With DFT-PBE, we obtain for O8PbSnZr2 (Cmm2) (remark: doubtful: it includes the strain energy of another functional's geometry) an energy of mixing from PbSn3O8 and PbZr3O8 in the Cmmm structure of 19.54 meV/atom.
With DFT (LDA), we obtain for a neutral aluminum vacancy (next to 1 As and 3 P) in ordered AlP0.5As0.5 (R3m) (28-atom supercell, elemental reference states) (remark: doubtful: it includes the strain energy of another functional's geometry) a formation energy of 5.17 eV.
Calculations on silicon on the arsenic site (site 2 of 3) in AsGaInP (Pm) (1 out of 6) with PET-MAD-S 1.6 (machine-learned potential) yield a substitution energy of 1.41 eV.
Calculations on a neutral iron-on-silicon antisite in full-Heusler Co2FeSi (supercell of 32 atoms) with DFT-PBEsol (remark: doubtful) yield a net spin moment of the cell of 43.56 μB.
With DFT-PBEsol, we obtain for a two-dimensional (2D) nanosheet of Br2I4Na2Re a largest spin moment on one atom of 2.141 μB.
Calculations on CN2Zr3 (Immm) with DFT-PBE yield a formation energy of -1.53 eV/atom.
Calculations on the (001) surface of PtSn4 (Ccce) (9.6 Å film) with PW91 yield a work function of 4.38 eV. When PtSn4 (orthorhombic PtSn4, Ccce) is measured, the work function is 4.7 eV (film, (010) face, photoemission secondary electron cut-off).
With HSE06@PBE, we obtain for CuPt-ordered GaP0.5As0.5 a theoretical smallest direct gap of 1.804 eV. Measurements on GaP0.5As0.5 (alloy, F-43m) find a smallest direct gap of 2.04 eV (polycrystal, 1e+17 carriers per cm³, 300 K, electroreflectance).